Simulation summary

| formula | space group | system | theory | remark | result | observed |
|---|---|---|---|---|---|---|
| F6SnZn | Pm, No. 6 | Sn-site Hf, 1/4 substitution | DFT (PBE) | doubtful | substitution energy -6.60 eV | - |
| MoRh3Zr2 | R-3m, No. 166 | Zr-site Nb, biaxially strained by -1.5% in the (0001) plane ({111} in cubic notation), substituted fraction 1/8 | DFT (PBE) | - | density of electronic states g(E) within roughly 0.4 eV on either side of the Fermi level 0.917 states/eV per atom | - |
| As2GaIn | P3m1, No. 156 | - | HSE06 hybrid DFT | - | calculated width of the largest electronic gap close to E_F 0.286 eV; calculated HOMO-LUMO energy gap ΔE_HL 0.286 eV | Ga0.5In0.5As (alloy, F-43m): band gap = 0.72 eV (polycrystal, 300 K, direct, n = 5e16 to 2.5e18 cm-3, photoconductivity) |
| zinc-blende CdTe | F-43m | (110) surface, 9.4 Å film | revPBE+D3(BJ) | - | ionization energy 5.24 eV | ionisation energy = 5.78 eV ((110) face) |
| Ge4S3Se | R3m, No. 160 | - | rev-vdW-DF2 | - | formation enthalpy -0.40 eV per atom | - |
| AsGaInSb | R3m, No. 160 | (11-20) facet, slab thickness = 6.4 Å | DFT-LDA | doubtful | density of electronic states g(E) within roughly 0.2 eV on either side of the Fermi level 0.096 states/eV per atom | - |
| scheelite-type PbWO4 | I41/a | - | DFT (PBE) | - | lattice parameter a 5.539 Å; length of lattice vector c 12.27 Å; D_calc 8.031 g/cm³; mean nearest-neighbor separation 1.942 Å; shortest nearest-neighbor distance 1.800 Å | a = 5.44, c = 12.01 Å (tetragonal), density = 8.2 g/cm³ (single crystal) |
| sulvanite-type Cu3S4Ta | - | - | DFT-LDA | - | calculated width of the largest electronic gap close to E_F 1.918 eV; calculated HOMO-LUMO energy gap ΔE_HL 1.918 eV | band gap = 2.83 eV (powder, optical spectroscopy) |
| CuPt-ordered AlAs2Ga | R3m, No. 160 | (11-20) facet, slab thickness = 4.1 Å | HSEsol | - | calculated minimum direct band gap 2.538 eV | - |
| As2BaOTi2 | P4/mmm, No. 123 | neutral As-on-Ti antisite defect, cell size N_atoms = 24 | DFT (PBE) | - | density of electronic states g(E) within roughly 0.4 eV on either side of the Fermi level 0.533 states/eV per atom | - |
| HfS3 | P2_1/m, No. 11 | - | PBE+D3(BJ) | - | average distance from Hf to its 8 nearest neighbors 2.606 Å | - |
| CGe2O2 | I-4m2, No. 119 | - | PBE+D3 | - | Voigt–Reuss–Hill shear modulus 49.17 GPa; Hill Young's modulus E_H 115.8 GPa; C11 312.1 GPa; C12 -2.74 GPa; C13 25.69 GPa | - |
| Ga4MgO8Zn | F-43m, No. 216 | - | SevenNet-0 (machine-learned potential) | - | formation enthalpy -1.99 eV per atom | - |
| body-centered tetragonal Sn | I4/mmm, No. 139 | - | PET-OMAD-S (machine-learned potential) | - | B_0 53 GPa | bulk modulus = 56.65 GPa (body-centered tetragonal, high-pressure phase, extrapolated to zero pressure, diamond anvil XRD) |
| HfN3Zr2 | Immm, No. 71 | (010) facet, slab thickness = 9.1 Å | r2SCAN meta-GGA | - | density of electronic states g(E) within roughly 0.2 eV on either side of the Fermi level 0.405 states/eV per atom | - |
| InN5Sc3Y | I4mm, No. 107 | (110) facet, slab thickness = 6.9 Å | DFT (PBEsol) | - | γ_surf 1.09 J/m^2 | - |